{"compound": "AlIn4P5", "space_group": "Cm", "method": "r²SCAN", "computed max. energy gap near E_F [eV]": 1.389, "computed occupied-unoccupied gap [eV]": 1.389, "measured": "Al0.2In0.8P (P63mc): band gap = 1.8 eV (nanostructure, 300 K, broad cathodoluminescence peak assigned to the shell)"}
{"compound": "Ge2Sb4Se3Te5", "space_group": "Cm", "system": "atomically thin sheet, number of layers: 1", "method": "r2SCAN+rVV10", "ΔH_f [eV atom⁻¹]": -0.1}
{"compound": "GePdPtSi", "space_group": "Pm", "method": "r2SCAN+rVV10", "mean density of states in a window of roughly ±0.4 eV centred on E_F [states/eV per atom]": 0.269}
{"compound": "cubic rubidium selenide(110) surface", "system": "23.0 Å slab", "method": "PBE", "ionization potential [eV]": 3.4}
{"compound": "C2NbSi", "space_group": "P3m1", "system": "phosphorus on the carbon site (P_C) (next to 4 Si), sublattice concentration 1/16", "method": "PBE", "ΔE_sub [eV]": 0.3}
{"compound": "ZnGeN2", "space_group": "R3m", "system": "(11-20) surface, 9.6 Å film", "method": "PBEsol", "avg. NN distance r_NN [Å]": 1.847, "separation of the film's two opposite outermost atomic planes [Å]": 8.574, "separation of the closest pair of atoms [Å]": 1.743}
{"compound": "Ge2N4Si", "space_group": "R3m", "system": "neutral silicon monovacancy (V_Si) (4-fold site), 28-atom supercell, referenced to the pure elements", "method": "PBE", "formation enthalpy [eV]": 9.3}
{"compound": "yttrium orthoaluminate (YAlO3)", "space_group": "R-3c", "method": "PBEsol", "low-frequency dielectric constant": 56, "measured": "YAlO3 (orthorhombic, Pnma): static permittivity = 16 (at 1 MHz)"}
{"compound": "Si6TiWZr", "space_group": "P2", "system": "neutral zirconium monovacancy (V_Zr), 36 atoms/cell", "method": "PBEsol", "mean density of states in a window of roughly ±0.4 eV centred on E_F [states/eV per atom]": 0.342}
{"compound": "MnFeAl2F10", "space_group": "C2/m", "method": "r2SCAN+rVV10", "average volume per atom [Å³/atom]": 12}
{"compound": "NiPtSi2Ti2(010) surface", "space_group": "Pmc21", "system": "14.5 Å slab", "method": "PBE", "avg. NN distance r_NN [Å]": 2.432, "separation of the film's two opposite outermost atomic planes [Å]": 13.01, "separation of the closest pair of atoms [Å]": 2.303}
{"compound": "In4AsP3", "space_group": "P-43m", "method": "LDA", "ΔH_f [eV atom⁻¹]": -0.2}
{"compound": "sodium magnesium fluoride (NaMgF3)", "space_group": "Pnma", "system": "(001) surface, 8.0 Å slab", "method": "PBEsol", "ionization potential [eV]": 8.0}
{"compound": "MoSeTe3W", "space_group": "P3m1", "system": "neutral selenium monovacancy (V_Se), 24 atoms/cell", "method": "rev-vdW-DF2", "remark": "doubtful", "net spin magnetic moment per cell [Bohr magnetons]": 0.223, "maximum atom-resolved spin moment [Bohr magnetons]": 0.063}
{"compound": "Ge3Si2Sn", "space_group": "P3m1", "method": "PBEsol", "C44 [GPa]": 39.80, "ν (Hill average)": 0.237, "Vickers hardness predicted by an empirical model [GPa]": 6.518, "longitudinal wave velocity of the polycrystalline aggregate [km s⁻¹]": 5.209, "transverse acoustic velocity v_T in polycrystalline form [km s⁻¹]": 3.058, "elastic Debye temperature θ_D [K]": 352.1}
{"compound": "Cs6CuAgO2", "space_group": "P-6m2", "method": "PBEsol", "remark": "doubtful", "reciprocal of the direction-averaged inverse hole effective mass [m0]": 1.491}